γ′-GaSe (R-3m) was studied in HSE06+D3, where its calculated smallest direct gap equals 1.764 eV. Experimentally, GaSe (ε, P-6m2) has a smallest direct gap of 2.03 eV (single crystal, 300 K, from excitonic lineshape fit to absorption edge, E perpendicular to c, optical absorption).
Within PET-OMAD-S (machine-learned potential), cadmium indium sulfide (Cd5In2S8) (I-4m2) is found to have an elastic constant C44 of 25.33 GPa, a highest zone-centre vibration of the computed cell of 317.8 cm⁻¹, a Poisson's ratio (Hill average) of 0.331, a longitudinal speed of sound in a polycrystal of 3.773 km/s, a transverse speed of sound in a polycrystal of 1.895 km/s and an elastic Debye temperature of 216.4 K.
Within HSE06, the Zr-Ti-Ag compound ZrTi3Ag4 (P4mm) (remark: doubtful: it includes the strain energy of another functional's geometry) is found to have a formation energy of 0.0 eV/atom.
the Lu-Ir-Al compound LuIr2Al3 (P6/mmm) was studied in HSE06, where its calculated band gap equals 0.0 eV.
Within r2SCAN, Al2 As1 Ga2 N3 (P3m1) is found to have a volume of 13 Å³/atom.
Within PBEsol, copper germanium selenide (Cu2GeSe3) (P31m) is found to have a density of states within about 0.4 eV of the Fermi level of 0.458 states/eV per atom, an elastic constant C11 of 80.55 GPa, an elastic constant C12 of 74.78 GPa, an elastic constant C13 of 45.30 GPa, an elastic constant C33 of 120.5 GPa and an elastic constant C44 of 12.28 GPa.
Within LDA, B1 Ga4 P5 (R3m) is found to have a formation energy of -0.3 eV/atom.
Within PBEsol, chalcopyrite magnesium germanium phosphide ((100) in-plane biaxial strain of -1%) is found to have a lowest optical phonon at the zone centre (negative if imaginary) of 96.49 cm⁻¹.
Ca1 Cu1 Ge1 Si2 (I4mm) was studied in PBEsol, where its density of states within about 0.2 eV of the Fermi level equals 0.206 states/eV per atom, its Drude plasma energy (mean over directions) equals 5.526 eV, its Drude plasma energy (in the basal plane) equals 6.516 eV, its Drude plasma energy (along c) equals 2.587 eV, its resistivity times mean free path, ρλ (mean over directions) equals 17.91 10⁻¹⁶ Ω m² and its resistivity times mean free path, ρλ (in the basal plane) equals 13.37 10⁻¹⁶ Ω m².
Within r2SCAN+SOC, the Pd-In compound PdIn (P213) is found to have a calculated band gap of 0.0 eV. Experiment gives PdIn (B2, Pm-3m) a band gap of 0 eV (a metal, no gap).
Within MS-PBEl, chalcopyrite magnesium silicon phosphide (+2% uniaxial strain parallel to [100]) is found to have a calculated smallest direct gap of 1.662 eV. In the lab, unstrained MgSiP2 (chalcopyrite, I-42d) shows a band gap of 2.34 eV (UV-vis-NIR transmittance).
scandium zirconium oxide (Sc2Zr2O7) (Fd-3m) was studied in PBEsol, where its volume equals 12 Å³/atom.